DFT results

YIrAl (P6̄2m, hexagonal); LDA; average volume per atom: 18 Å³/atom
Ti6ZnGa (Pm-3), +3% biaxial strain in the (001) plane; SOGGA; average volume per atom: 16 Å³/atom
Ba2NiPtO6 (P3m1); PBEsol; average volume per atom: 14 Å³/atom
InGaS₃ (P6₁, hexagonal), pressurized to 4.5 GPa; PBEsol; average volume per atom: 21 Å³/atom
Rb₃CoH₆ (Fm3̄m, cubic); r2SCAN; average volume per atom: 15 Å³/atom
bismuth tungstate (Bi₂WO₆) (C2/m, monoclinic), uniaxial strain ∥ [010]: -3%; PET-OMat-S+D3(BJ) (machine-learned potential); average volume per atom: 14 Å³/atom; vs experiment: unstrained Bi2WO6 (C2/m): volume = 14.40 Å³/atom (diffraction)
1T-MoS2 (P-3m1), at 4 GPa; r2SCAN+D3(BJ); average volume per atom: 17 Å³/atom; vs experiment: MoS2 (R3m) at ambient pressure: volume = 17.68 Å³/atom (diffraction)
Fe₂Pt (P3̄m1, trigonal), pressurized to 20 GPa; MEAM (force field); average volume per atom: 12 Å³/atom
Hf₄MnFe₃ (P4/mmm, tetragonal), pressurized to 4 GPa; PBEsol; average volume per atom: 15 Å³/atom
BaCrMoO₆ (Cm, monoclinic); MACE-MPA-0 (machine-learned potential) (remark: doubtful: it relaxed to a cell whose proportions differ from the given one's by over 8%); average volume per atom: 20 Å³/atom
tetragonal bismuth oxybromide (P4/nmm, tetragonal); PET-OMAD-S+D3(BJ) (machine-learned potential) (remark: doubtful: it relaxed to a cell whose proportions differ from the given one's by over 8%); average volume per atom: 19 Å³/atom; vs experiment: volume = 20.64 Å³/atom (diffraction)
FeIr₃ (Pm3̄m, cubic), uniaxial strain ∥ [001]: +1.6%; PBEsol; average volume per atom: 13 Å³/atom
Ti₂Si₂O₇ (C2/m, monoclinic); r2SCAN (remark: doubtful: it relaxed to a cell whose proportions differ from the given one's by over 8%); average volume per atom: 11 Å³/atom
SnGa2GeP4 (Fmm2); r2SCAN; average volume per atom: 21 Å³/atom
ordered GeS₀.₂₅Se₀.₅Te₀.₂₅ (P2/m, monoclinic), pressurized to 3 GPa; vdW-DF3-opt1; average volume per atom: 21 Å³/atom
C₁₈H₄Cl₄P₄S₄ (P1̄, triclinic); r2SCAN+D3(BJ); average volume per atom: 15 Å³/atom
beta-beryllium nitride, +3% (0001) biaxial strain; optB88-vdW; average volume per atom: 7 Å³/atom; vs experiment: unstrained Be3N2 (Ia-3): volume = 6.75 Å³/atom (diffraction)
C₁₀H₁₂O₈ (P1̄, triclinic), pressurized to 4 GPa; r2SCAN+D3(BJ); average volume per atom: 8 Å³/atom; vs experiment: C10H12O8 (P-1) at ambient pressure: volume = 9.75 Å³/atom (110 K, diffraction)
Sc₈AsP₅Se₂ (Immm, orthorhombic); PBEsol; average volume per atom: 19 Å³/atom
indium antimonide (InSb) (Cmcm, orthorhombic), +1% (100) biaxial strain; PBEsol; average volume per atom: 28 Å³/atom; vs experiment: unstrained InSb (F-43m): volume = 33.85 Å³/atom (diffraction)
In3NAs2 (P3m1), at 4 GPa; r2SCAN; average volume per atom: 23 Å³/atom
ScCo₂C (P6₂22, hexagonal), pressurized to 2.5 GPa; PBEsol; average volume per atom: 11 Å³/atom
Nb4VC4 (I4/m); r2SCAN; average volume per atom: 12 Å³/atom
ScZr₂Au₃Al₃ (Amm2, orthorhombic); r2SCAN-L; average volume per atom: 19 Å³/atom
NbPtAg₃Pd (Pm, monoclinic), ordered Amm2 structure; PBEsol; average volume per atom: 16 Å³/atom
Ca₂HfO₄ (I4/mmm, tetragonal); SevenNet-0 (machine-learned potential); average volume per atom: 14 Å³/atom
TiV2CN2 (I4/mmm); PBEsol; average volume per atom: 9 Å³/atom
Sc₁₀Bi₅Sb₃Te₂ (Amm2, orthorhombic); r2SCAN; average volume per atom: 26 Å³/atom
Zr4Rh4Sb3As (P-43m); PBEsol; average volume per atom: 20 Å³/atom
Sn3Se4 (C2/m), -3% biaxial strain in the (001) plane; PBEsol; average volume per atom: 27 Å³/atom
VMoB₃ (C2/m, monoclinic); PBEsol; average volume per atom: 9 Å³/atom
K₂Au (P6/mmm, hexagonal); LAK; average volume per atom: 35 Å³/atom